First-principles data

YRhSe (F-43m) / HSE12 / computed band-gap energy: 0.27 eV
WRu (Pmma) / HISS / computed band-gap energy: 0.00 eV; vs measured: WRu (phase not stated): band gap = 0 eV (a metal, no gap)
Al7Cu (P-1) / HISS / computed band-gap energy: 0.00 eV
ZnIrCa2C (P4/mmm) / HSE06 / computed band-gap energy: 0.00 eV
BiAgSrBa (F-43m) / HSE06 / computed band-gap energy: 0.26 eV
Zn3Mg3S4Se2 (P4mm) / evGW0@r²SCAN / computed band-gap energy: 1.61 eV
KCs2SbF6 (Fm-3m) / HSE06 / computed band-gap energy: 5.36 eV
Au3Ag4 (Immm), +3.6% uniaxial strain along [010], other dimensions held / PBEsol / computed band-gap energy: 0.00 eV
In3Zr (I4/mmm) / PBEsol / computed band-gap energy: 0.00 eV
Bi2SnZnK2 (P3m1) / HSE06 / computed band-gap energy: 0.00 eV
SnPtS2Te2 (P3m1) / HSE06+D3(BJ) / computed band-gap energy: 0.00 eV
Hf3CN2 (Immm) / HSE12s / computed band-gap energy: 0.00 eV
ordered Zn0.5Hg0.5Se (P-4m2) / SCAN0 / computed band-gap energy: 1.57 eV
rhombohedral sulfur (R-3), at p = 0.5 GPa / HISS / computed band-gap energy: 3.79 eV; vs measured: S (native sulfur, Fddd) at ambient pressure: band gap = 2.6 eV (approximate)
wurtzite GaP (P63mc), -2.25% biaxial strain in the (11-20) plane / GW (G0W0 from HSE06) / computed band-gap energy: 1.95 eV; vs measured: GaP (wurtzite, P63mc): band gap = 2.13 eV (nanostructure, 4 K)
IrPS (P213), +3.6% strain applied along the [001] axis / r2SCAN / computed band-gap energy: 2.11 eV